{"formula": "tetragonal lanthanum copper oxyselenide", "sg": "P4/nmm, no. 129", "measured": "volume 18.19 Å³/atom (diffraction)", "xc": "r2SCANh", "average volume per atom [Å³ per atom]": 18.1}
{"formula": "β-NbPt₃", "measured": "volume 15.35 Å³/atom (diffraction)", "xc": "revPBE+D3", "average volume per atom [Å³ per atom]": 15.2}
{"formula": "orthorhombic barium zinc oxysulfide", "sg": "Cmcm, no. 63", "xc": "PBE0", "E_form [eV/atom]": -1.95}
{"formula": "spinel zinc cobaltite", "xc": "HSE06", "remark": "the highest of several", "zone-center LO phonon frequency [cm^-1]": 748}
{"formula": "cubic Ni₂VGa", "sg": "Fm3̄m, no. 225", "xc": "BEEF-vdW", "magnetization M [μB/atom]": 0.00}
{"formula": "orthorhombic dicalcium cuprate", "sg": "Immm, no. 71", "xc": "BEEF-vdW", "c33 [GPa]": 228, "c44 [GPa]": 99.5, "c66 [GPa]": 30.2}
{"formula": "AlB2-type tantalum diboride", "sg": "P6/mmm, no. 191", "measured": "shear modulus 228 GPa (powder), Young's modulus 478 GPa (ceramic, 298 K, extrapolated to zero porosity)", "xc": "PBE", "isotropic modulus of rigidity [GPa]": 196, "isotropic Young's modulus [GPa]": 484, "effective isotropic Poisson ratio": 0.235, "c11 [GPa]": 596, "c12 [GPa]": 142, "c13 [GPa]": 208}
{"formula": "zinc-blende HgSe", "sg": "F-43m", "measured": "C44 22 GPa (single crystal, 298 K)", "xc": "B3LYP", "c33 [GPa]": 54.1, "c44 [GPa]": 23.1, "c66 [GPa]": 23.1}
{"formula": "orthorhombic CsCeCdSe₃", "sg": "Cmcm, no. 63", "measured": "a = 4.388, b = 15.758, c = 11.424 Å (153 K, diffraction, on the paper's own axes)", "xc": "BEEF-vdW", "a [angstrom]": 4.484, "lattice constant b [angstrom]": 16.349, "c-axis lattice parameter [angstrom]": 11.631}
{"formula": "herzenbergite (tin monosulfide)", "measured": "volume 24.54 Å³/atom (diffraction)", "xc": "LAK", "average volume per atom [Å³ per atom]": 28.7}
{"formula": "cementite (iron carbide)", "xc": "HSE06+D3", "local spin moment on Fe [μ_B]": 2.84}
{"formula": "PdGa", "sg": "P213", "measured": "volume 14.68 Å³/atom (295 K, diffraction)", "xc": "vdW-DF-cx", "average volume per atom [Å³ per atom]": 14.7}
{"formula": "RhGa3", "sg": "P42/mnm", "case": "on the r2SCAN structure", "xc": "RPA", "E_coh [eV/atom]": 3.89}
{"formula": "cubic perovskite barium iridate", "measured": "BaIrO3 (9-layer polytype, C2/m): saturation moment per atom 0.006 μB (5 K, magnetisation)", "xc": "vdW-DF3-opt2", "magnetization M [μB/atom]": 0.00}
{"formula": "karrooite (magnesium dititanate)", "measured": "band gap 3.6 eV (298 K)", "xc": "revPBE", "calculated E_g [eV]": 2.81}
{"formula": "B1 sodium bromide", "measured": "zone-centre TO phonon 134 cm⁻¹ (infrared reflectivity oscillator fit)", "xc": "RPBE", "zone-center transverse-optic mode frequency ω_TO [cm^-1]": 104}
{"formula": "Pt2Si", "sg": "I4/mmm", "measured": "formation enthalpy -190 kJ/mol, or -0.64 eV/atom (298.15 K, calorimetry)", "xc": "BEEF-vdW", "E_form [eV/atom]": -0.66}
{"formula": "MnP-type rhodium germanide", "measured": "formation enthalpy -110 kJ/mol (by direct synthesis calorimetry)", "xc": "r²SCAN", "E_form [eV/atom]": -0.56}
{"formula": "eulytite (bismuth orthosilicate)", "xc": "HSE06, corrected for spin-orbit coupling", "E_form [eV/atom]": -1.94}
{"formula": "monoclinic nickel tungstate", "xc": "r²SCAN", "remark": "with HSE06's ε∞", "highest zone-center phonon frequency with LO-TO splitting [cm^-1]": 897}
{"formula": "L12 Fe₃Pt", "xc": "revTPSS", "E_form [eV/atom]": -0.04}
{"formula": "SbO2", "sg": "Pna21", "measured": "a = 5.456, b = 4.814, c = 11.787 Å (diffraction, on the paper's own axes)", "xc": "revPBE", "a [angstrom]": 5.616, "lattice constant b [angstrom]": 4.951, "c-axis lattice parameter [angstrom]": 12.071}
{"formula": "tetragonal strontium peroxide", "sg": "I4/mmm, no. 139", "measured": "formation enthalpy -633.4 kJ/mol (298 K)", "xc": "r²SCAN", "E_form [eV/atom]": -2.09}
{"formula": "spinel tin nitride", "sg": "Fd3̄m, no. 227", "measured": "a = 9.037 Å (powder, neutron diffraction)", "xc": "vdW-DF3-opt2", "a [angstrom]": 9.085}